First-principles data

* Ga2SiTe (space group P-4m2), temperature: 300: r2SCAN meta-GGA lattice contribution to the c-axis thermal conductivity at 300 K from Boltzmann transport theory at the r2SCAN level 12.34 W/m·K
* intermetallic TiGaAl2 (space group I4/mmm): r2SCAN, from the Fermi surface mean plasma frequency 4.62 eV
* cadmium manganese telluride (Cd3MnTe4) (space group I-42m), (102) surface plane: r2SCAN meta-GGA surface energy γ 0.30 J m-2
* scandium carbide (Sc2C) (space group P-3m1): r2SCAN meta-GGA D_calc 3.12 g/cm^3, formation energy with respect to competing phases 27 meV per atom, DOS at the Fermi level 0.44 per eV per atom
* strontium platinum arsenide (SrPt6As2) (space group Pa-3): DFT (PBEsol) atomic volume 18.0 A^3/atom
* calcium zinc silicide (CaZnSi) (space group P6_3/mmc): phonons alone in r2SCAN, at 300 K electronic mean free path ℓ at T = 300 K calculated with r²SCAN 7.6 nm
* indium oxide (In2O3) (space group Pnma): r2SCAN+rVV10 atomic volume 11.6 A^3/atom; vs measured: In2O3 (R-3c): volume = 12.61 Å³/atom (diffraction)
* zinc beryllium telluride (ZnBeTe2) (space group I-42d), temperature: 300: HSE06 hybrid DFT κ_L,c (300 K, BTE, HSE06) 15.44 W/m·K
* Cu2CdSiS4 (space group Pmn21), temperature: 300, mass of: Si, mass: 72.6: Boltzmann equation in r2SCAN, with Si's mass set to 72.6 off-diagonal share of the phonon thermal conductivity at 300 K from r2SCAN Boltzmann transport with one atomic species assigned a different mass 3.14 %, four-phonon contribution to the total scattering rate of heat-carrying phonons at 300 K with one element's mass modified (BTE, r2SCAN) 13.6 %, Λ_50 at 300 K (phonon BTE, r2SCAN, mass of one element changed) 140.2 nm, a-axis lattice thermal conductivity κ_lat at 300 K with mass substitution on one element (r2SCAN, phonon BTE) 4.32 W/m·K, κ_l,b (300 K, BTE, r2SCAN, mass substitution on one element) 3.48 W/m·K, lattice thermal conductivity along the c axis at 300 K (BTE, r2SCAN, one element's mass modified) 4.55 W/m·K
* chromium carbide (Cr2C) (space group P-31m): DFT (PBEsol) bulk modulus B 309 GPa
* Br2STh2 (space group R-3m): rev-vdW-DF2 heat of formation -1.68 eV/atom
* LaZrIr (space group P4/nmm): r2SCAN meta-GGA rigidity modulus 20 GPa, tensile modulus 57 GPa
* intermetallic TiNb4Mo3 (space group P4/mmm): r2SCAN meta-GGA atomic volume 16.8 A^3/atom
* isokite (CaFMgO4P): r2SCAN meta-GGA κ_L along a at 300 K (BTE, r2SCAN) 1.93 W/m·K, lattice thermal cond. κ_latt ∥ b (T = 300 K, r2SCAN, Boltzmann eq.) 2.07 W/m·K, lattice contribution to the c-axis thermal conductivity at 300 K from Boltzmann transport theory at the r2SCAN level 1.94 W/m·K, κ-weighted median phonon MFP (r2SCAN, BTE, 300 K) 1.7 nm, κ_L (avg., isotopically pure, 300 K, r2SCAN-BTE) 2.03 W/m·K, four-phonon contribution to the total scattering rate of heat-carrying phonons at 300 K (BTE, r2SCAN) 20.0 %
* antiperovskite AsMg3N: HSEsol heat of formation -0.87 eV/atom
* HfV2O6 (space group C2/m): r2SCANh atomic volume 13.5 A^3/atom
* BCu2S3(010) slab (space group Cmc2_1): r2SCAN meta-GGA surface energy γ 0.36 J m-2
* intermetallic FeBe3 (space group Pm-3m): G0W0@PBEsol excited-electron lifetime at 2 eV from one-shot GW on top of PBEsol 3.7 fs, electron inelastic mean free path at 2 eV (G0W0 on top of PBEsol) 3.1 nm, electron inelastic mean free path at 5 eV (G0W0 on top of PBEsol) 1.3 nm, τ_h at 2 eV (G₀W₀, PBEsol starting point) 5.9 fs, hole IMFP at 2 eV from PBEsol-based G0W0 1.5 nm, IMFP of majority-spin electrons relative to minority-spin electrons at 2 eV (single-shot GW, PBEsol orbitals) 2.45
* CrGaO6Te (space group P4_2nm), temperature: 300, mass of: Cr, mass: 103.0: Boltzmann equation in r2SCAN+U, with Cr's mass set to 103 (remark: without scattering by spins) r2SCAN+U Boltzmann-transport lattice thermal conductivity κ_lat at 300 K, averaged over x, y and z, with the mass of one element artificially changed 30.84 W/m·K, largest eigenvalue of the κ_l tensor at 300 K (Peierls–Boltzmann equation, r2SCAN+U, mass of one species rescaled) 36.65 W/m·K, lattice thermal conductivity along the least conductive direction at 300 K (BTE, r2SCAN+U, atomic mass of one element modified) 27.94 W/m·K, max/min anisotropy of κ_lat at 300 K from the r2SCAN+U phonon BTE with mass substitution on one element 1.31, average isotopically pure lattice thermal conductivity at 300 K (BTE, r2SCAN+U, atomic mass of one element modified) 31.76 W/m·K, a-axis lattice thermal conductivity at 300 K (BTE, r2SCAN+U, atomic mass of one element modified) 27.94 W/m·K
* hafnium cobalt antimonide (Hf6CoSb2) (space group P-62m), element: Co: PBEsol, harmonic lowest Γ-point optical phonon frequency (PBEsol, negative if imaginary) 84 cm⁻¹, ω_max(Γ) (PBEsol, no NAC) 210 cm⁻¹, lowest phonon frequency at cell-doubling q-points (PBEsol, negative if imaginary) 55 cm⁻¹, most negative phonon frequency (PBEsol, 0 if no imaginary modes) 0 cm⁻¹, maximum phonon frequency (PBEsol) 223 cm⁻¹, average phonon frequency (PBEsol) 129 cm⁻¹
* N2OSr3Zn (space group P4/mmm): HSE06 hybrid DFT computed E_g^dir 1.94 eV
* melilite-type Ge2OS6Sr2Zn: a photodiode's simulation (drift-diffusion, with HSE06's gap and AMSET on r2SCAN's bands) bandwidth-efficiency product 0.00 GHz, QE at 355 nm 0.00 %
* magnesium zinc sulfide (MgZn4S5) (space group I-4), temperature: 300: derived from AMSET without the carriers' screening of phonons (r2SCAN's bands fitted to HSE06's, with spin-orbit coupling), and from the phonons' Boltzmann equation (r2SCAN+rVV10) maximum n-type thermoelectric figure of merit at 600 K (κ_L scaled from 300 K) 0.0217
* strontium samarium oxide (SrSm2O4) (space group Fd-3m): r2SCAN, of the electrons alone, at long wavelengths linear birefringence 0.000, index of refraction (n) 1.896
* Gd2O2Se (space group P-3m1): r2SCAN meta-GGA atomic volume 18.0 A^3/atom; vs measured: volume = 17.81 Å³/atom (diffraction)
* ScRuB2 (space group Pnma), (201) surface: r2SCAN meta-GGA electron work function 3.92 eV
* CuPt-ordered GaAlAs2 (space group R3m): HSE06 hybrid DFT hole Fermi surface complexity factor (HSE06) 1.4, smallest principal hole effective mass (HSE06) 0.43 mₑ, m_h* in the heaviest direction (HSE06) 0.57 mₑ, min[E_VB1(k) − E_VB2(k)] for the top two valence bands near the VBM (HSE06) 0.02 eV, assured hole Fermi surface complexity factor (HSE06) 1.4, assured HSE06 hole DOS effective mass 0.59 mₑ
* iron gallium oxide (Fe9Ga2O12) (space group P-1): r2SCAN+U, with HSE06's ε∞ max. Gamma-point phonon frequency (incl. LO/TO splitting) 616 cm⁻¹, Δn(0) 0.37
* intermetallic ZrIrAl5 (space group P4/mmm): Eliashberg theory (on r2SCAN's linear response, with PBEsol's spin-orbit correction) λ_ep⟨(ħω)²⟩ in r²SCAN, including any correction for spin–orbit coupling 246 meV², α²F-weighted log-average phonon energy from r2SCAN, including any correction for SOC 21.1 meV
* hafnium rhodium germanide (HfRhGe) (space group Pnma): r2SCAN meta-GGA atomic volume 16.3 A^3/atom
* silver gallium aluminum oxide (Ag2GaAlO4) (space group P-3m1), temperature: 300, bands: hse06, carriers: holes, doping: 19: r2SCAN's bands fitted to HSE06's (with spin-orbit coupling) bandgap of the input band structure (HSE06 with SOC) 2.41 eV
* Ga2O5Si (space group I4_1/amd), temperature: 300, grain: 20: Boltzmann equation in PET-MAD, on a structure that the potential relaxed and DFT didn't average lattice thermal conductivity at 300 K for a grain size of 20 nm (BTE, machine-learning potential) 5.46 W/m·K